Relaxed structures from a DFT study of interstitial Pd in Ga2O3 (R-3c)

They can include metastable forms and reference structures, such as a clean host or a free molecule. Learned potentials proposed many of the starting structures, and made any amorphous part.

A periodic cell (Ga32O48Pd, charge +2, atomic moments summing to 1.9 μB), relaxed in DD-RSH-CAM:
81
Lattice="-4.9855 -8.6352 0 -9.971 0 0 -4.9855 -2.8784 -8.9624" pbc="T T T"
Ga -9.987 -8.657 -8.683
Ga -12.49 -4.305 -8.683
Ga -7.472 -4.313 -8.682
Ga -14.965 -8.633 -8.446
O -9.179 -7.067 -7.94
O -11.521 -5.802 -7.941
O -9.249 -4.4 -7.937
O -13.97 -10.08 -7.794
O -9.003 -10.069 -7.834
O -16.715 -8.771 -7.792
O -11.707 -8.765 -7.831
O -14.213 -7.048 -7.791
O -6.511 -5.747 -7.832
O -14.203 -4.445 -7.833
O -11.727 -2.755 -7.831
O -6.739 -2.754 -7.834
Ga -12.478 -7.213 -7.013
Ga -7.477 -7.191 -7.015
Ga -9.994 -2.866 -7.014
Ga -4.998 -2.879 -7.028
Ga -9.982 -5.755 -6.845
Ga -17.471 -10.067 -6.415
Ga -12.478 -10.09 -6.416
Ga -14.955 -5.754 -6.414
O -10.918 -7.251 -5.667
O -8.225 -5.821 -5.671
O -10.811 -4.204 -5.668
O -15.725 -10.207 -5.593
O -10.758 -10.241 -5.601
O -13.231 -8.512 -5.594
O -8.251 -8.483 -5.581
O -15.951 -7.195 -5.592
O -13.205 -5.901 -5.579
O -5.718 -4.193 -5.601
O -8.495 -2.896 -5.58
O -13.476 -2.848 -5.601
Ga -9.982 -8.722 -4.794
Ga -14.967 -8.635 -4.774
Ga -12.549 -4.279 -4.793
Ga -7.42 -4.276 -4.794
Pd -9.983 -5.758 -4.478
Ga -12.545 -7.241 -4.163
Ga -7.417 -7.238 -4.162
Ga -4.997 -2.881 -4.182
Ga -9.984 -2.795 -4.162
O -6.488 -8.668 -3.356
O -11.47 -8.621 -3.377
O -14.247 -7.324 -3.356
O -6.761 -5.615 -3.377
O -4.015 -4.322 -3.364
O -11.714 -3.033 -3.375
O -6.733 -3.004 -3.363
O -9.207 -1.276 -3.355
O -4.239 -1.31 -3.364
O -9.156 -7.312 -3.29
O -11.741 -5.694 -3.286
O -9.046 -4.265 -3.29
Ga -5.012 -5.763 -2.542
Ga -7.487 -1.426 -2.541
Ga -2.494 -1.45 -2.541
Ga -9.983 -5.761 -2.112
Ga -14.967 -8.638 -1.928
Ga -9.97 -8.65 -1.942
Ga -12.49 -4.325 -1.941
Ga -7.488 -4.303 -1.944
O -5.753 -4.469 -1.166
O -3.25 -2.745 -1.165
O -5.995 -1.436 -1.163
O -13.225 -8.762 -1.122
O -8.238 -8.76 -1.125
O -5.761 -7.071 -1.124
O -13.455 -5.769 -1.124
O -8.258 -2.751 -1.125
O -10.963 -1.447 -1.122
O -10.716 -7.117 -1.02
O -8.443 -5.715 -1.017
O -10.786 -4.449 -1.017
Ga -5 -2.884 -0.511
Ga -12.494 -7.203 -0.273
Ga -7.474 -7.211 -0.274
Ga -9.978 -2.859 -0.273

A periodic cell (Ga32O48Pd, charge +1, atomic moments summing to 1 μB), relaxed in DD-RSH-CAM:
81
Lattice="-4.9855 -8.6352 0 -9.971 0 0 -4.9855 -2.8784 -8.9624" pbc="T T T"
Ga -9.992 -8.663 -8.673
Ga -12.475 -4.309 -8.67
Ga -7.469 -4.31 -8.684
Ga -14.943 -8.623 -8.483
O -9.177 -7.071 -7.939
O -11.481 -5.785 -7.906
O -6.461 -5.745 -7.886
O -9.238 -4.397 -7.923
O -13.97 -10.081 -7.804
O -9.003 -10.078 -7.823
O -16.697 -8.771 -7.809
O -11.714 -8.769 -7.842
O -14.177 -7.049 -7.797
O -14.185 -4.441 -7.829
O -6.73 -2.754 -7.836
O -11.725 -2.747 -7.836
Ga -7.434 -7.185 -7.051
Ga -12.448 -7.206 -6.991
Ga -9.996 -2.866 -7.006
Ga -4.992 -2.885 -7.016
Ga -9.904 -5.76 -6.785
Ga -17.468 -10.074 -6.408
Ga -12.472 -10.085 -6.417
Ga -14.933 -5.756 -6.417
O -8.067 -5.842 -5.792
O -10.948 -7.283 -5.662
O -15.721 -10.196 -5.598
O -10.75 -10.232 -5.599
O -13.225 -8.519 -5.584
O -8.244 -8.493 -5.6
O -15.9 -7.214 -5.61
O -13.197 -5.894 -5.562
O -5.709 -4.19 -5.613
O -10.816 -4.144 -5.642
O -13.468 -2.854 -5.585
O -8.483 -2.894 -5.596
Ga -9.972 -8.701 -4.783
Ga -14.954 -8.64 -4.773
Ga -7.429 -4.297 -4.819
Ga -12.537 -4.285 -4.741
Pd -9.98 -5.758 -4.477
Ga -7.427 -7.232 -4.215
Ga -5.01 -2.876 -4.183
Ga -9.993 -2.815 -4.173
Ga -12.535 -7.219 -4.138
O -6.497 -8.663 -3.371
O -11.483 -8.623 -3.36
O -6.768 -5.623 -3.395
O -11.721 -3.023 -3.356
O -6.739 -2.998 -3.372
O -9.215 -1.285 -3.357
O -4.244 -1.321 -3.358
O -9.148 -7.374 -3.314
O -14.256 -7.327 -3.344
O -4.065 -4.303 -3.346
O -9.016 -4.232 -3.294
O -11.899 -5.673 -3.167
Ga -5.032 -5.761 -2.539
Ga -7.493 -1.431 -2.539
Ga -2.497 -1.442 -2.547
Ga -10.063 -5.756 -2.171
Ga -9.969 -8.651 -1.95
Ga -7.518 -4.311 -1.966
Ga -14.974 -8.632 -1.94
Ga -12.533 -4.331 -1.906
O -5.788 -4.468 -1.161
O -5.995 -1.435 -1.153
O -13.235 -8.763 -1.12
O -8.24 -8.769 -1.12
O -5.78 -7.074 -1.128
O -13.503 -5.772 -1.071
O -8.485 -5.732 -1.051
O -8.251 -2.747 -1.114
O -3.269 -2.745 -1.148
O -10.963 -1.438 -1.133
O -10.728 -7.12 -1.034
O -10.789 -4.445 -1.018
Ga -5.023 -2.894 -0.475
Ga -12.497 -7.206 -0.271
Ga -7.49 -7.208 -0.286
Ga -9.973 -2.853 -0.284

A periodic cell (Ga32O48Pd), relaxed in DD-RSH-CAM:
81
Lattice="-4.9855 -8.6352 0 -9.971 0 0 -4.9855 -2.8784 -8.9624" pbc="T T T"
Ga -14.963 -8.641 -8.663
Ga -12.443 -4.323 -8.674
Ga -9.968 -8.624 -8.552
Ga -7.459 -4.299 -8.626
O -6.506 -5.853 -7.971
O -14.168 -7.063 -7.879
O -14.185 -4.44 -7.908
O -6.761 -2.644 -7.937
O -14.004 -10.05 -7.825
O -8.981 -10.074 -7.79
O -16.693 -8.774 -7.835
O -11.709 -8.722 -7.807
O -9.207 -7.052 -7.804
O -11.46 -5.743 -7.839
O -9.195 -4.421 -7.806
O -11.722 -2.755 -7.821
Ga -5.019 -2.865 -7.056
Ga -12.448 -7.167 -6.991
Ga -7.475 -7.215 -7
Ga -9.991 -2.847 -7.014
Ga -14.955 -5.793 -6.668
Ga -12.467 -10.032 -6.455
Ga -17.476 -10.085 -6.39
Ga -9.979 -5.741 -6.413
O -6.106 -4.127 -6.172
O -15.75 -10.2 -5.586
O -10.738 -10.191 -5.576
O -13.23 -8.491 -5.588
O -8.255 -8.513 -5.578
O -15.954 -7.249 -5.644
O -10.949 -7.183 -5.595
O -13.179 -5.879 -5.624
O -8.251 -5.898 -5.571
O -10.727 -4.177 -5.588
O -13.497 -2.902 -5.563
O -8.52 -2.787 -5.617
Ga -7.606 -4.225 -4.907
Ga -14.963 -8.633 -4.776
Ga -9.991 -8.604 -4.769
Ga -12.448 -4.309 -4.736
Pd -5.412 -5.089 -4.488
Ga -12.464 -7.186 -4.174
Ga -9.99 -2.843 -4.174
Ga -7.505 -7.211 -4.145
Ga -4.946 -2.751 -4.099
O -11.48 -8.633 -3.354
O -6.476 -8.636 -3.35
O -9.246 -7.313 -3.352
O -11.692 -5.626 -3.357
O -8.967 -4.304 -3.401
O -6.719 -2.984 -3.358
O -9.207 -1.298 -3.353
O -14.168 -7.33 -3.305
O -11.666 -2.963 -3.331
O -4.2 -1.247 -3.33
O -3.853 -4.198 -3.21
O -6.825 -5.853 -3.008
Ga -9.961 -5.742 -2.544
Ga -7.474 -1.427 -2.531
Ga -2.472 -1.415 -2.496
Ga -4.933 -5.829 -2.284
Ga -7.458 -4.341 -1.954
Ga -14.932 -8.644 -1.941
Ga -9.97 -8.611 -1.928
Ga -12.434 -4.287 -1.889
O -10.699 -4.452 -1.155
O -13.198 -8.769 -1.108
O -8.234 -8.739 -1.136
O -10.738 -7.07 -1.109
O -8.494 -5.74 -1.071
O -5.724 -4.444 -1.064
O -8.215 -2.764 -1.149
O -3.233 -2.71 -1.081
O -10.938 -1.419 -1.117
O -5.947 -1.434 -1.109
O -5.666 -7.103 -1.005
O -13.409 -5.738 -1.035
Ga -9.955 -2.874 -0.395
Ga -12.446 -7.207 -0.262
Ga -7.48 -7.178 -0.325
Ga -4.961 -2.864 -0.276

A periodic cell (Ga32O48Pd, charge -1, atomic moments summing to 0.9 μB), relaxed in DD-RSH-CAM with forces of up to 0.11 eV/Å left:
81
Lattice="-4.9855 -8.6352 0 -9.971 0 0 -4.9855 -2.8784 -8.9624" pbc="T T T"
Ga -14.963 -8.638 -8.658
Ga -12.439 -4.323 -8.672
Ga -9.97 -8.623 -8.563
Ga -7.449 -4.293 -8.612
O -6.51 -5.868 -7.986
O -6.766 -2.621 -7.954
O -14.176 -7.06 -7.865
O -14.176 -4.439 -7.913
O -8.982 -10.071 -7.798
O -14.012 -10.05 -7.824
O -16.694 -8.772 -7.833
O -11.712 -8.713 -7.814
O -9.208 -7.055 -7.812
O -11.459 -5.742 -7.834
O -9.192 -4.418 -7.805
O -11.715 -2.752 -7.83
Ga -12.453 -7.168 -6.988
Ga -7.48 -7.212 -6.996
Ga -5.014 -2.862 -7.045
Ga -9.99 -2.848 -7.011
Ga -14.961 -5.775 -6.659
Ga -12.469 -10.034 -6.463
Ga -17.467 -10.081 -6.392
Ga -9.988 -5.744 -6.412
O -6.121 -4.141 -6.231
O -15.739 -10.196 -5.59
O -10.743 -10.187 -5.59
O -13.227 -8.498 -5.594
O -8.254 -8.515 -5.58
O -15.956 -7.252 -5.639
O -10.946 -7.193 -5.599
O -13.168 -5.888 -5.617
O -8.27 -5.915 -5.588
O -10.731 -4.177 -5.591
O -13.468 -2.885 -5.586
O -8.519 -2.793 -5.62
Ga -7.589 -4.237 -4.923
Ga -14.958 -8.632 -4.773
Ga -9.991 -8.616 -4.772
Ga -12.455 -4.301 -4.73
Pd -5.424 -5.107 -4.462
Ga -12.456 -7.185 -4.174
Ga -9.98 -2.846 -4.174
Ga -7.512 -7.209 -4.143
Ga -4.956 -2.774 -4.09
O -11.48 -8.633 -3.353
O -6.48 -8.639 -3.35
O -9.257 -7.322 -3.353
O -11.678 -5.633 -3.357
O -8.98 -4.308 -3.404
O -14.156 -7.361 -3.309
O -6.739 -2.963 -3.321
O -11.645 -2.949 -3.326
O -9.211 -1.3 -3.35
O -4.205 -1.252 -3.332
O -3.802 -4.183 -3.202
O -6.873 -5.881 -2.977
Ga -9.957 -5.743 -2.545
Ga -7.481 -1.418 -2.524
Ga -2.474 -1.417 -2.498
Ga -4.929 -5.825 -2.299
Ga -7.458 -4.334 -1.967
Ga -14.935 -8.643 -1.943
Ga -9.972 -8.611 -1.932
Ga -12.427 -4.284 -1.881
O -10.699 -4.452 -1.15
O -13.197 -8.77 -1.107
O -8.236 -8.733 -1.142
O -10.741 -7.071 -1.108
O -8.506 -5.732 -1.054
O -5.724 -4.44 -1.058
O -8.22 -2.766 -1.133
O -3.227 -2.697 -1.071
O -10.937 -1.413 -1.109
O -5.941 -1.425 -1.093
O -5.659 -7.099 -1.008
O -13.405 -5.742 -1.032
Ga -9.956 -2.873 -0.387
Ga -12.447 -7.207 -0.262
Ga -7.479 -7.17 -0.34
Ga -4.958 -2.862 -0.277

A periodic cell (Ga32O48Pd, charge -2), relaxed in DD-RSH-CAM with forces of up to 0.21 eV/Å left:
81
Lattice="-4.9855 -8.6352 0 -9.971 0 0 -4.9855 -2.8784 -8.9624" pbc="T T T"
Ga -10.019 -8.655 -8.655
Ga -12.477 -4.313 -8.662
Ga -14.951 -8.628 -8.562
Ga -7.535 -4.471 -8.437
O -16.173 -5.856 -8.052
O -9.496 -4.285 -8.09
O -9.235 -7.111 -7.907
O -13.989 -10.081 -7.816
O -9.017 -10.064 -7.824
O -16.706 -8.76 -7.798
O -11.718 -8.819 -7.808
O -14.095 -7.122 -7.816
O -11.523 -5.788 -7.847
O -14.137 -4.392 -7.806
O -6.746 -2.824 -7.794
O -11.775 -2.722 -7.813
Ga -12.433 -7.236 -6.972
Ga -7.454 -7.179 -7.017
Ga -4.975 -2.879 -7.006
Ga -10.041 -2.825 -6.997
Ga -9.966 -5.714 -6.725
O -7.937 -5.353 -6.742
Ga -14.885 -5.773 -6.546
Ga -17.492 -10.054 -6.382
Ga -12.47 -10.053 -6.404
O -15.748 -10.168 -5.585
O -10.74 -10.221 -5.584
O -13.267 -8.519 -5.588
O -8.274 -8.5 -5.622
O -11.012 -7.263 -5.589
O -15.932 -7.152 -5.632
O -13.221 -5.882 -5.577
O -5.656 -4.202 -5.618
O -10.801 -4.113 -5.607
O -13.459 -2.855 -5.564
O -8.503 -2.812 -5.614
Ga -7.447 -4.359 -5.159
Ga -14.99 -8.61 -4.772
Ga -12.495 -4.306 -4.762
Ga -9.964 -8.648 -4.707
Pd -9.241 -5.667 -4.578
Ga -12.468 -7.217 -4.181
Ga -5.015 -2.898 -4.162
Ga -7.427 -7.103 -4.09
Ga -9.976 -2.866 -4.135
O -11.54 -8.671 -3.371
O -6.509 -8.61 -3.366
O -6.743 -3.018 -3.367
O -9.223 -1.282 -3.372
O -14.2 -7.33 -3.347
O -11.744 -5.654 -3.315
O -4.002 -4.316 -3.329
O -11.744 -2.998 -3.33
O -4.232 -1.381 -3.324
O -9.297 -7.51 -3.153
O -6.609 -5.693 -3.129
O -9.212 -4.097 -2.924
Ga -7.496 -1.463 -2.559
Ga -4.913 -5.775 -2.48
Ga -2.49 -1.416 -2.469
Ga -10.049 -5.817 -2.311
Ga -7.485 -4.351 -2.033
Ga -14.947 -8.637 -1.939
Ga -12.474 -4.311 -1.942
Ga -9.979 -8.686 -1.848
O -10.908 -1.453 -1.208
O -6.031 -1.458 -1.175
O -13.228 -8.752 -1.115
O -8.216 -8.819 -1.085
O -13.456 -5.769 -1.113
O -8.474 -5.804 -1.062
O -5.771 -4.445 -1.081
O -3.237 -2.773 -1.056
O -8.188 -2.732 -1.063
O -10.769 -7.127 -1.012
O -5.731 -7.133 -1.021
O -10.812 -4.553 -1.026
Ga -9.947 -2.914 -0.474
Ga -5.025 -2.878 -0.415
Ga -7.493 -7.268 -0.276
Ga -12.504 -7.204 -0.244

A periodic cell (Ga32O48Pd, charge +1, atomic moments summing to 1 μB), relaxed in r2SCAN with forces of up to 0.19 eV/Å left:
81
Lattice="-4.9855 -8.6352 0 -9.971 0 0 -4.9855 -2.8784 -8.9624" pbc="T T T"
Ga -14.958 -8.647 -8.672
Ga -12.427 -4.325 -8.672
Ga -7.492 -4.31 -8.688
Ga -9.984 -8.631 -8.502
O -14.177 -7.052 -7.903
O -6.538 -5.805 -7.93
O -14.213 -4.401 -7.941
O -6.755 -2.721 -7.886
O -13.987 -10.062 -7.829
O -8.972 -10.071 -7.814
O -16.679 -8.782 -7.833
O -11.732 -8.754 -7.805
O -9.213 -7.057 -7.807
O -11.47 -5.76 -7.842
O -9.204 -4.45 -7.836
O -11.698 -2.76 -7.82
Ga -5.017 -2.839 -7.062
Ga -12.463 -7.18 -7.001
Ga -7.478 -7.226 -7.012
Ga -9.961 -2.88 -7.016
Ga -14.995 -5.692 -6.779
Ga -17.439 -10.094 -6.408
Ga -12.477 -10.055 -6.42
Ga -9.955 -5.759 -6.417
O -5.88 -4.051 -5.799
O -13.141 -5.841 -5.667
O -15.721 -10.237 -5.582
O -10.729 -10.162 -5.616
O -13.228 -8.48 -5.569
O -8.238 -8.52 -5.599
O -15.935 -7.3 -5.645
O -10.942 -7.193 -5.587
O -8.205 -5.905 -5.595
O -10.692 -4.196 -5.598
O -13.46 -2.897 -5.605
O -8.477 -2.848 -5.608
Ga -9.968 -8.631 -4.773
Ga -12.408 -4.283 -4.782
Ga -7.521 -4.289 -4.811
Ga -14.944 -8.712 -4.734
Pd -14.953 -5.762 -4.477
Ga -7.521 -7.251 -4.174
Ga -9.958 -2.901 -4.183
Ga -4.987 -2.818 -4.224
Ga -12.407 -7.243 -4.146
O -6.469 -8.635 -3.351
O -9.236 -7.338 -3.358
O -11.721 -5.628 -3.362
O -8.986 -4.339 -3.369
O -6.703 -3.051 -3.388
O -11.689 -3.013 -3.358
O -4.205 -1.296 -3.376
O -11.451 -8.684 -3.349
O -6.79 -5.692 -3.287
O -3.993 -4.229 -3.312
O -9.2 -1.368 -3.341
O -14.049 -7.48 -3.16
Ga -9.971 -5.775 -2.537
Ga -7.453 -1.475 -2.536
Ga -2.487 -1.439 -2.548
Ga -4.934 -5.842 -2.177
Ga -7.465 -4.35 -1.955
Ga -14.912 -8.693 -1.895
Ga -9.967 -8.655 -1.942
Ga -12.447 -4.306 -1.945
O -8.197 -2.777 -1.152
O -13.175 -8.81 -1.07
O -8.229 -8.772 -1.137
O -10.723 -7.084 -1.121
O -8.456 -5.772 -1.114
O -10.714 -4.475 -1.15
O -5.751 -4.481 -1.053
O -3.247 -2.751 -1.124
O -10.956 -1.462 -1.142
O -5.942 -1.472 -1.127
O -5.716 -7.132 -1.015
O -13.39 -5.726 -1.028
Ga -9.944 -2.9 -0.454
Ga -12.437 -7.221 -0.267
Ga -7.502 -7.208 -0.282
Ga -4.968 -2.886 -0.283
